Computed values

Within PBE, NaNiCrCl6 (sodium nickel chromium chloride) (space group No. 163) is found to have a maximum magnetic moment on an individual atom of 2.64 μB, a volume magnetization μ_0M of 0.00 T and an energy advantage of parallel spin alignment over the best alternative arrangement of -13 meV per magnetic atom.
Within r2SCAN+U+rVV10, MnV3(OH)12 (space group No. 7) (remark: the magnetic order is undecided) is found to have a maximum magnetic moment on an individual atom of 3.36 μB and a volume magnetization μ_0M of 0.51 T.
Within r2SCAN, Lu2CuO4 (lutetium copper oxide) (space group No. 64) is found to have a maximum magnetic moment on an individual atom of 0.50 μB, a volume magnetization μ_0M of 0.00 T and an energy advantage of parallel spin alignment over the best alternative arrangement of -104.1 meV per magnetic atom.
Within r2SCAN+U, RbCrHfF7 (rubidium chromium hafnium fluoride) (space group No. 8) is found to have a maximum magnetic moment on an individual atom of 3.16 μB, a volume magnetization μ_0M of 0.00 T and an energy advantage of parallel spin alignment over the best alternative arrangement of -4 meV per magnetic atom.
Within r2SCAN+U+rVV10, Pb3FeSb8O24 (space group P-31m) (remark: the magnetic order is undecided) is found to have a maximum magnetic moment on an individual atom of 3.67 μB, a volume magnetization μ_0M of 0.09 T and an energy advantage of parallel spin alignment over the best alternative arrangement of 0.0 meV per magnetic atom.
TiTaNb intermetallic (space group No. 129) was studied in r2SCAN, where its maximum magnetic moment on an individual atom equals 0.74 μB, its volume magnetization μ_0M equals 0.00 T, its absolute DOS spin polarization at E_F equals 0.0 % and its energy advantage of parallel spin alignment over the best alternative arrangement equals -15 meV per magnetic atom.
Within r2SCAN, Ti6ZnTe (titanium zinc telluride) (space group No. 200) is found to have a maximum magnetic moment on an individual atom of 0.25 μB, a volume magnetization μ_0M of 0.20 T, an absolute DOS spin polarization at E_F of 9 % and an energy advantage of parallel spin alignment over the best alternative arrangement of 4 meV per magnetic atom.
MnNi6AlH2 (manganese nickel aluminum hydride) (space group No. 225) was studied in r2SCAN, where its maximum magnetic moment on an individual atom equals 3.80 μB, its volume magnetization μ_0M equals 0.66 T, its absolute DOS spin polarization at E_F equals 43 % and its energy advantage of parallel spin alignment over the best alternative arrangement equals 66 meV per magnetic atom.
Within r2SCAN+rVV10, AgCoCrF7 (silver cobalt chromium fluoride) (space group No. 9) is found to have a maximum magnetic moment on an individual atom of 2.98 μB, a volume magnetization μ_0M of 0.00 T and an energy advantage of parallel spin alignment over the best alternative arrangement of -58 meV per magnetic atom.
KFe2GeAs (space group No. 107) was studied in r2SCAN, where its maximum magnetic moment on an individual atom equals 2.84 μB, its volume magnetization μ_0M equals 0.00 T, its absolute DOS spin polarization at E_F equals 0.0 % and its energy advantage of parallel spin alignment over the best alternative arrangement equals -186.2 meV per magnetic atom.
GdOF (space group Pnma) was studied in r2SCAN, where its maximum magnetic moment on an individual atom equals 6.86 μB, its volume magnetization μ_0M equals 0.00 T and its energy advantage of parallel spin alignment over the best alternative arrangement equals -2 meV per magnetic atom.
Within r2SCAN, 2H-barium manganite (space group No. 194) is found to have a maximum magnetic moment on an individual atom of 2.39 μB, a volume magnetization μ_0M of 0.00 T and an energy advantage of parallel spin alignment over the best alternative arrangement of -160 meV per magnetic atom. In experiments on BaMnO3 (P63/mmc), the ordered moment is 1.31 μB (for Mn, 1.7 K, neutron powder diffraction).